First-principles data

When In2CoSn in F-43m is calculated with HISS, the computed energy gap is 0.00 eV. We ran LAK on Hf₅TiC₂N₄ in C2/m ((001) biaxial strain, ε = +1.5%) and found that its computed energy gap is 0.00 eV. We ran HSE12s+SOC on Nb₂V₂Si₃ in C2/m and found that its computed energy gap is 0.00 eV. We ran HSE06@PBE on barium yttrium tantalate in P4/mmm and found that its computed energy gap is 2.60 eV. In experiments on Ba2YTaO6 (Fm-3m), the band gap is 4.6 eV (powder, diffuse reflectance). When ZnHg₄Se₂Te₃ in I4̄m2 is calculated with B3LYP, the computed energy gap is 0.27 eV. We ran M11 on MnS6F2 in C2/m and found that its computed energy gap is 7.17 eV. When Mg₂PbO₄ in C2/m is calculated with PBEsol, the computed energy gap is 1.29 eV. When B4BiAsSb2 in Amm2 (+0.8% biaxial strain in the (001) plane) is calculated with PBEsol, the computed energy gap is 0.39 eV. When ZrTiPd2Cu2Al2 in P-4m2 is calculated with TPSS, the computed energy gap is 0.00 eV. We ran HSE06 on BaBiSe2F in P4/nmm and found that its computed energy gap is 1.10 eV. When TlAlW₂O₈ in P3̄m1 is calculated with PBEsol, the computed energy gap is 4.58 eV. When Zr₂Ti₂C₃ in C2/m (shear strain of +4.5% between the [001] and [010] directions) is calculated with SCAN+rVV10, the computed energy gap is 0.00 eV. When KGeP in P6₃mc is calculated with HSE06, the computed energy gap is 1.38 eV. When Pd₄Co₄Si₃Ge in Pm is calculated with HSE06, the computed energy gap is 0.00 eV. We ran r2SCAN0 on ordered Ga₀.₈₇₅Al₀.₁₂₅S in P3m1 ((0001) biaxial strain, ε = -1%) and found that its computed energy gap is 3.23 eV. When PbP in R-3m is calculated with r2SCAN+D3(BJ), the computed energy gap is 0.00 eV. We ran PBEsol on trirutile Ta₂VO₆ ((100) biaxial strain, ε = +2%) (remark: not the ground state) and found that its computed energy gap is 0.00 eV. When Cr₂ZrTiN₄ in C2/m (parallel spin alignment) is calculated with HSE06, the computed energy gap is 0.00 eV. When C10H6Te2 in P-1 (-3.6% biaxial strain in the (001) plane, other dimensions held) is calculated with HSE06+D3, the computed energy gap is 2.61 eV. We ran HSE12 on dihafnium silicide in I4/mcm and found that its computed energy gap is 0.00 eV. When ordered CdS₀.₅Se₀.₅ in Pmmn is calculated with HSE06, the computed energy gap is 0.64 eV. When zinc telluride in Pnma (0.5 GPa) is calculated with SCAN, the computed energy gap is 1.40 eV. In the lab, ZnTe (F-43m) at ambient pressure shows a band gap of 2.3 eV (bulk). When Ti₂MoAl₃ in Cmmm is calculated with HSE06, the computed energy gap is 0.00 eV. We ran mTASK on beryllium telluride in F4̄3m (shear strain of +2.25% between the [110] and [001] directions) and found that its computed energy gap is 3.19 eV. In experiments on unstrained BeTe (F-43m), the band gap is 2.8 eV. We ran HSE06 on MnPd5 in Amm2 (-0.75% uniaxial strain along [100]) and found that its computed energy gap is 0.00 eV. When FeNiAl₂ in P4/mmm is calculated with PBEsol+SOC, the computed energy gap is 0.00 eV. When HfTa₂Mn₃ in I4/mmm (I4/mmm-ordered, unlike-pair fraction 67%) is calculated with PBEsol+DMFT, the computed energy gap is 0.00 eV. When MgCoSn₂ in Cmcm is calculated with revTPSS, the computed energy gap is 0.00 eV. When rutile tungsten dioxide in P4₂/mnm is calculated with HSE12s, the computed energy gap is 0.00 eV. When NaLiAgF₆ in P3̄1c is calculated with LDA, the computed energy gap is 0.00 eV. We ran GW (G₀W₀@r2SCAN) on K4AuI2Cl in P2/m and found that its computed energy gap is 5.47 eV. When UCo₂Ni₂Sn in Imm2 is calculated with BEEF-vdW, the computed energy gap is 0.00 eV.